ZrRu₂O₇ (P2₁/c); r2SCAN+rVV10; theoretical band gap 0.10 eV
ZnAl₂SiO₆ (P2₁/c); DFT (r2SCAN); theoretical band gap 4.45 eV
Sr2Mn2Co4Ni4Be3Si3As4 (I4/mmm); DFT (r2SCAN); theoretical band gap 0.00 eV
NiAlO₂ (C2/m); DFT (r2SCAN); theoretical band gap 0.33 eV
Zn₉Be₂Mn₂As₂Te₁₀ (P4₂/nmc); hybrid DFT (HSE06); theoretical band gap 1.60 eV
NaFeAs (P4/nmm); DFT (r2SCAN); theoretical band gap 0.46 eV
Y4MoFe7Si8 (C2); DFT (r2SCAN); theoretical band gap 0.00 eV
Nb₃V₃S₈ (Pmm2); hybrid DFT (HSE06); theoretical band gap 0.73 eV
Pt2Au2ZrO5 (P-3m1); DFT (r2SCAN); theoretical band gap 0.00 eV
CaNb4Pd2 (P42/mnm); DFT (r2SCAN); theoretical band gap 0.00 eV
NiMn2O6 (Pnnm); r2SCAN+U; theoretical band gap 0.30 eV
Fe4Ge3Si (R3); DFT (r2SCAN); theoretical band gap 0.00 eV
MnV₁₁N₆ (Cm); DFT (r2SCAN); theoretical band gap 0.00 eV
W₃S₇ (C2); r2SCAN+rVV10; theoretical band gap 0.96 eV
BaAgP (P6₃/mmc); HSEsol; theoretical band gap 0.63 eV
TiWO₅ (P4₂/mnm); r2SCAN+rVV10; theoretical band gap 2.15 eV
TlAgHg₂Te₄ (I4̄2m); r2SCAN+rVV10; theoretical band gap 0.00 eV
LiScGeS4 (Pnma); hybrid DFT (HSE06); theoretical band gap 2.64 eV
Pt₄Au₅P (Amm2); DFT (r2SCAN); theoretical band gap 0.00 eV
InVO3 (I212121); r2SCAN+U; theoretical band gap 1.21 eV
K2TiO2Te (Cmcm); r2SCAN+rVV10; theoretical band gap 2.20 eV
GaTi₄SbO₁₂ (Immm); r2SCANh; theoretical band gap 3.07 eV
CO2 (P21); hybrid DFT (HSE06); theoretical band gap 7.13 eV
Ti₂Ru₂Si (P6₃/mmc); DFT (r2SCAN); theoretical band gap 0.32 eV
MgW₂MoN₆ (P1); hybrid DFT (HSE06); theoretical band gap 0.65 eV
PdTiO₄ (Cmmm); r2SCANh; theoretical band gap 0.89 eV
CdGa₂Sb₂Te (Imm2); HSE06 with spin-orbit coupling; theoretical band gap 0.65 eV
BaPbZr₂O₆ (Imm2); DFT (r2SCAN); theoretical band gap 3.95 eV
AgHf₂O₃(BO₃) (P2₁/c); hybrid DFT (HSE06); theoretical band gap 3.12 eV
BiP₂O₆F (P1̄); r2SCAN+rVV10; theoretical band gap 5.52 eV
Tl₂Hg₃Te₄ (C2/c); an optimally tuned hybrid with spin-orbit coupling; theoretical band gap 1.13 eV [experimental value: optical gap 0.9 eV (at an unstated temperature)]
Y₂TiO₂N₂ (R3m); hybrid DFT (HSE06); theoretical band gap 1.78 eV